First-principles data

monoclinic ZrTi<sub>2</sub>NiSi<sub>4</sub> [Pm, no. 6], -3.6% (001) biaxial strain
functional: TPSS
near-Fermi-level density of states (DOS, window half-width ≈ 0.2 eV): 0.566 states/eV per atom
strain energy: 23.18 meV per atom
average in-plane normal stress (+ tensile, − compressive): -5.896 GPa

Rh3Zn2Bi [P-3m1]
functional: PET-OMAD-S (machine-learned potential)
E<sub>form</sub>: -0.25 eV per atom

monoclinic AgPd<sub>5</sub> [C2/m, no. 12]
functional: MACE-MPA-0 (machine-learned potential)
average volume per atom: 15.9 Å^3/atom

quadruple perovskite Cs<sub>4</sub>CdBi<sub>2</sub>Cl<sub>12</sub>
functional: HSE06
theoretical band gap: 3.97 eV
lab value: optical gap 3.2 eV (powder, diffuse reflectance)

monoclinic HfZrSn<sub>2</sub>S<sub>8</sub> [P2/m, no. 10], shear strain of +2.25% between the [100] and [010] directions
functional: PET-OMat-S+D3(BJ) (machine-learned potential)
strain energy: 1.358 meV per atom
σ<sub>shear</sub>: 0.869 GPa

ZrTa3Pt2Ge4 [P1], P1 order with 44% unlike pairs
functional: HSE06
remark: doubtful: it includes the strain energy of another functional's geometry
E<sub>form</sub>: -0.54 eV per atom

rhombohedral MgCdZn<sub>5</sub>O<sub>7</sub> [R3m, no. 160], pressure: 2.5 GPa
functional: mBEEF
remark: doubtful: the differences between the cells may be largely numerical noise or rounding
theoretical minimum direct band gap: 1.065 eV

C15 TiCo<sub>2</sub> [Fd-3m, no. 227]
functional: r2SCAN
unit cell dimension a: 6.580 Å
crystal density: 7.727 g/cm³
mean NN distance: 2.460 Å
lab value: a = 6.704 Å (MgCu2 type (C15), Ti-rich side, X-ray diffraction)

trigonal InAlWSe<sub>6</sub> [P-31c, no. 163]
functional: r2SCAN
average volume per atom: 23.5 Å^3/atom

tetragonal IrGa<sub>4</sub>Al [I4/mcm, no. 140], (001) biaxial strain, ε<sub>∥</sub> = -3.6%, ε<sub>⊥</sub> = 0
functional: r2SCAN
mean NN distance: 2.531 Å
minimum first-shell distance around Ir: 2.402 Å
maximum distance from Ir to its first-shell neighbors: 2.598 Å

Pd2In3 [P-3m1], -2.4% biaxial strain in the (0001) plane
functional: CHGNet 0.3.0 (machine-learned potential)
average volume per atom: 20.5 Å^3/atom

orthorhombic Ca<sub>3</sub>NbN<sub>3</sub> [Cmcm, no. 63]
functional: r2SCAN
average volume per atom: 17.1 Å^3/atom

Ti2CoRuGe2 (titanium cobalt ruthenium germanide) [Pmc21]
functional: PET-OMat-S (machine-learned potential)
remark: without LO-TO splitting
highest optical phonon frequency at Γ: 309 1/cm

orthorhombic InCuSn<sub>8</sub> [C222, no. 21], using the CuAuSn<sub>8</sub> cell parameters
functional: PBEsol
remark: doubtful
near-Fermi-level density of states (DOS, window half-width ≈ 0.2 eV): 0.475 states/eV per atom

tetragonal B<sub>7</sub>NP<sub>6</sub> [I-4m2, no. 119], +3% (001) biaxial strain
functional: r2SCAN
direction-averaged hole mass m<sub>h</sub> (harmonic mean): 0.327 m₀
strain energy: 24.09 meV per atom
average in-plane normal stress (+ tensile, − compressive): 11.56 GPa

6R-tantalum disulfide, -3% (0001) biaxial strain
functional: r²SCAN+D3(BJ)
near-Fermi-level density of states (DOS, window half-width ≈ 0.2 eV): 0.521 states/eV per atom
strain energy: 29.79 meV per atom
average in-plane normal stress (+ tensile, − compressive): -8.584 GPa